- InCu3O2 (R-3m), +1.6% biaxial strain in the (0001) plane: PBEsol density of electronic states g(E) within roughly 0.2 eV on either side of the Fermi level 0.068 states/eV per atom, total energy per atom referenced to zero strain 0.959 meV/atom, mean in-plane stress (negative in compression) 0.757 GPa
- InBNP (P3m1): PET-OMat-S (machine-learned potential) C44 42.40 GPa
- Pb₂HfTiO₆ (Amm2): PBEsol mean atomic volume 13 Å^3/atom
- ordered ZnSe₀.₅S₀.₅ (P3m1), under uniaxial strain of +2% in the [11-20] direction: PET-OMat-S (machine-learned potential) total energy per atom referenced to zero strain 2.149 meV/atom, longitudinal stress in uniaxial tension (+) or compression (−) 1.540 GPa
- Cu₃In₃Sn₂ (P4mm): PBE density of electronic states g(E) within roughly 0.2 eV on either side of the Fermi level 0.428 states/eV per atom
- HfTi7N8 (P2/m), -1% biaxial strain in the (100) plane: PBEsol density of electronic states g(E) within roughly 0.4 eV on either side of the Fermi level 0.387 states/eV per atom, total energy per atom referenced to zero strain 3.945 meV/atom, mean in-plane stress (negative in compression) -6.474 GPa
- anti-Ruddlesden-Popper Sr4Sb2O (I4/mmm), +6.75% shear strain between [100] and [001]: PBEsol lowest ω_opt(Γ) (< 0 if imaginary) -41.85 cm^-1
- WTaNbC3 (P3m1): MACE-MPA-0 (machine-learned potential) (remark: without LO-TO splitting) highest Γ-point phonon frequency 593 cm^-1
- ordered Sn₀.₅Si₀.₅O₂ (P2₁): PBEsol lattice constant a 5.330 Å, unit-cell parameter b 4.237 Å, unit-cell edge length c 7.807 Å, mass per unit volume 3.970 g/cm3, mean distance to the closest neighbouring atom 1.745 Å, interaxial angle β in the conventional cell 90.07 deg
- hexagonal rhenium diboride, under uniaxial strain of +1% in the [1-100] direction: r2SCAN calculated band gap Eg 0.0 eV
- orthorhombic iron tetraboride, biaxially strained by -0.8% in the (100) plane: PBEsol mean atomic volume 7 Å^3/atom [measured: unstrained FeB4 (Pnnm): volume 7.28 Å³/atom (diffraction)]
- HfTi3O8 (Immm), +1.2% biaxial strain in the (001) plane: PBE calculated band gap Eg 1.9 eV
- CrTiZrN3 (Imm2): PBEsol magnetic moment 0.4 μB/atom
- Cu₂SnGeO₄ (Cm): LDA (remark: doubtful: it relaxed to a cell whose proportions differ from the given one's by over 8%) mean atomic volume 14 Å^3/atom
- FePdCo₂ (P4/mmm): PET-OMat-S (machine-learned potential) lowest ω_opt(Γ) (< 0 if imaginary) 120.0 cm^-1
- ordered In₀.₇₅Al₀.₂₅Sb (P3m1): PBEsol (remark: doubtful) C44 16.10 GPa, Poisson's ratio from the Hill-averaged bulk and shear moduli 0.298, Vickers hardness HV from an empirical formula 2.921 GPa, vL (polycrystal) 3.543 km/s, vt (polycrystal) 1.900 km/s, Debye temperature from elastic constants 196.4 K
- WSSe (R3m), at 3 GPa: PBE+D3(BJ) (remark: without LO-TO splitting) highest Γ-point phonon frequency 421 cm^-1 [measured: WSSe (Janus 2H-type monolayer, P3m1): highest zone-centre phonon 420 cm⁻¹ (monolayer, 298 K, Raman)]
- Ir4SiGe (P-6m2): PBEsol density of electronic states g(E) within roughly 0.2 eV on either side of the Fermi level 0.492 states/eV per atom
- ordered W₀.₅Mo₀.₅O₃ (P4/mmm), under 2.5 GPa pressure: LDA density of electronic states g(E) within roughly 0.2 eV on either side of the Fermi level 0.086 states/eV per atom
- Ge₂Si (C2/m), biaxially strained by +0.5% in the (001) plane: GFN1-xTB (tight binding) (remark: without LO-TO splitting) highest Γ-point phonon frequency 378 cm^-1
- Sc₂Ge₂Te₅ (P-3m1): LDA (VWN) calculated band gap Eg 0.6 eV
- tetragonal strontium hafnium oxide: PBEsol total energy with respect to the Pm-3m structure -37.45 meV/atom
- Sr₂SiN₂Cl₂ (C2/m): r²SCAN+rVV10 lowest ω_opt(Γ) (< 0 if imaginary) 92.45 cm^-1
- Li2NiTiS4 (P2/m), -2% uniaxial strain along [001]: PBEsol lattice constant a 5.952 Å, unit-cell parameter b 3.399 Å, unit-cell edge length c 5.953 Å, mass per unit volume 3.430 g/cm3, mean distance to the closest neighbouring atom 2.398 Å, d_min(Li–first shell) 2.492 Å
- AuBiO₂ (P4mm), in the unit cell of AgBiO₂: PBE+D3(BJ) mean distance to the closest neighbouring atom 2.309 Å, average nearest-neighbor distance at the 4-coordinate Au site 2.307 Å
- cubic perovskite lanthanum aluminum oxide, biaxially strained by -2% in the (111) plane: HSE06@PBE calculated minimum vertical band gap 5.257 eV [measured: unstrained LaAlO3 (R-3c): band gap 5.6 eV (single crystal, optical measurement)]
- 3R-MoSSe (R3m), under uniaxial strain of -2% in the [11-20] direction: PBE+D3(BJ) mean atomic volume 18 Å^3/atom
- PbHf2SiO8 (P3m1), at 8 GPa: PBEsol mean atomic volume 25 Å^3/atom
- Ca2SbTaO6 (I4/m): r2SCAN effective mass of electrons 0.56 m₀
- Mg₅In (P-62m), under uniaxial strain of +1.5% in the [0001] direction: SCAN density of electronic states g(E) within roughly 0.2 eV on either side of the Fermi level 0.459 states/eV per atom
- MnMoN2 (P-6m2), -1% biaxial strain in the (11-20) plane: PBEsol lattice constant a 2.800 Å, unit-cell edge length c 10.40 Å, mass per unit volume 8.349 g/cm3, mean distance to the closest neighbouring atom 2.051 Å, d_min(N–first shell) 2.022 Å, d_max from N to its first coordination shell 2.130 Å
- ZnSiH₆ (Imma): PET-OMat-S (machine-learned potential) lowest ω_opt(Γ) (< 0 if imaginary) 56.65 cm^-1